{"formula": "Ba2C3", "sg": "Pnnm", "xc": "PBEsol", "remark": "doubtful", "static dielectric constant ε_0": 14.3}
{"formula": "3R graphite (carbon)", "xc": "LDA", "volume per atom [Å³/atom]": 8.6, "expt.": "volume 8.74 Å³/atom (diffraction)"}
{"formula": "RbK2NaBr4", "sg": "P2/m", "case": "-1.5% biaxial strain in the (001) plane", "xc": "PBEsol", "static dielectric constant ε_0": 6.8}
{"formula": "Cd₃Zn₅S₅Se₃", "sg": "P3m1", "xc": "PBEsol", "B_0 [GPa]": 66}
{"formula": "bismuth oxyselenide", "sg": "I4/mmm", "case": "+2.4% shear strain between [100] and [001]", "xc": "HSE06", "computed E_g^dir [eV]": 2.128}
{"formula": "In₂GaAl₂Sb₅", "sg": "R3m", "case": "at 2 GPa", "xc": "HSE12", "volume per atom [Å³/atom]": 30.2}
{"formula": "In₃GaN₄", "sg": "R3m", "xc": "r2SCAN", "remark": "without LO-TO splitting", "highest-frequency Γ mode without LO–TO splitting [cm-1]": 671}
{"formula": "La₃SnN", "sg": "Imm2", "xc": "HSE06", "computed E_gap [eV]": 0.00}
{"formula": "RbAu₂PSe₄", "sg": "I222", "xc": "HSE06", "computed E_gap [eV]": 2.24}
{"formula": "RbLiBr₂", "sg": "Immm", "case": "at 4.5 GPa", "xc": "r2SCAN+D3(BJ)-ATM", "static dielectric constant ε_0": 4.9}
{"formula": "Sn₂SiGeO₈", "sg": "I4̄m2", "xc": "HISS", "remark": "without LO-TO splitting", "highest-frequency Γ mode without LO–TO splitting [cm-1]": 998}
{"formula": "ZrTe2", "sg": "R-3m", "case": "-2.4% uniaxial strain along [11-20]", "xc": "HSE06+D3(BJ)", "frequency of the lowest Γ-point optical mode (negative values denote imaginary frequencies) [cm-1]": 104.0}
{"formula": "MgLaAg₂Al", "sg": "I4̄m2", "case": "on the lattice of MgLaCu2Al", "xc": "r2SCAN", "frequency of the lowest Γ-point optical mode (negative values denote imaginary frequencies) [cm-1]": 90.79}
{"formula": "Ga₅In₃P₈", "sg": "P3m1", "xc": "r2SCAN+rVV10", "average electron effective mass [m0]": 0.19}
{"formula": "CoCuAg₈", "sg": "Cmmm", "xc": "EAM (force field)", "remark": "not the ground state", "frequency of the lowest Γ-point optical mode (negative values denote imaginary frequencies) [cm-1]": 70.58}
{"formula": "GaBiO₄", "sg": "Cmmm", "xc": "PBEsol", "volume per atom [Å³/atom]": 11.9}
{"formula": "MgLaCd₂", "sg": "Fm3̄m", "xc": "MS-B86bl", "electronic DOS in a window of about ±0.2 eV centered on the Fermi energy [states/eV per atom]": 0.412, "mean carrier speed at the Fermi energy [10⁵ m/s]": 7.176}
{"formula": "MnPd₈", "sg": "I4/mmm", "xc": "MACE-MPA-0 (machine-learned potential)", "frequency of the lowest Γ-point optical mode (negative values denote imaginary frequencies) [cm-1]": 100.0}
{"formula": "Ti₃Ge₄Si₂", "sg": "C222", "xc": "PET-MAD-S 1.6 (machine-learned potential)", "B_0 [GPa]": 115}
{"formula": "CaThI₂Br₄", "sg": "C2", "xc": "HSE06+D3(BJ)", "remark": "doubtful", "hole effective mass (harmonic mean over directions) [m0]": 1.898}
{"formula": "H₅NI₂", "sg": "Imm2", "xc": "rVV10", "volume per atom [Å³/atom]": 19.3}
{"formula": "layered LiMoO₂", "sg": "R3̄m", "case": "at 4 GPa", "xc": "PBEsol", "electronic DOS in a window of about ±0.2 eV centered on the Fermi energy [states/eV per atom]": 0.235, "mean carrier speed at the Fermi energy [10⁵ m/s]": 6.703}
{"formula": "1T-TaS2", "sg": "P-3m1", "case": "+3.6% uniaxial strain along [11-20]", "xc": "vdW-DF3-opt1", "electronic DOS in a window of about ±0.2 eV centered on the Fermi energy [states/eV per atom]": 0.540, "mean carrier speed at the Fermi energy [10⁵ m/s]": 5.043, "total energy per atom referenced to zero strain [meV atom⁻¹]": 11.02, "axial stress under uniaxial loading (tensile positive) [GPa]": 5.162}
{"formula": "BaAg₂HfSeS₃", "sg": "P1", "xc": "AM05", "volume per atom [Å³/atom]": 25.2}
{"formula": "MgHg₂Zn₄O₇", "sg": "R3m", "xc": "LDA", "remark": "doubtful: it includes the strain energy of another functional's geometry", "formation enthalpy [eV per atom]": -1.39}
{"formula": "CdGePSb", "sg": "I2₁2₁2₁", "xc": "r2SCAN+rVV10", "remark": "doubtful: the gap is so narrow that the bands may be inverted", "average electron effective mass [m0]": 0.03}
{"formula": "Ti3VC2", "sg": "R-3m", "xc": "MACE-MPA-0 (machine-learned potential)", "formation enthalpy [eV per atom]": -0.62}
{"formula": "MgZn₃Se₂Te₂", "sg": "Pm", "case": "on the lattice of CdZn3Se2Te2", "xc": "r2SCAN", "frequency of the lowest Γ-point optical mode (negative values denote imaginary frequencies) [cm-1]": 46.69}
{"formula": "BeZn₂OTe₂", "sg": "P6₃mc", "xc": "LDA", "formation enthalpy [eV per atom]": -0.69}
{"formula": "GaAlBAs₃", "sg": "P3m1", "case": "-3% biaxial strain in the (0001) plane", "xc": "SOGGA11", "volume per atom [Å³/atom]": 18.8}
{"formula": "BaLaTe₂", "sg": "C2/m", "xc": "r2SCAN+SOC", "computed E_gap [eV]": 0.00}
{"formula": "Y₂ZnIn", "sg": "P4/mmm", "xc": "PBEsol", "Debye temperature from elastic constants [K]": 277.4}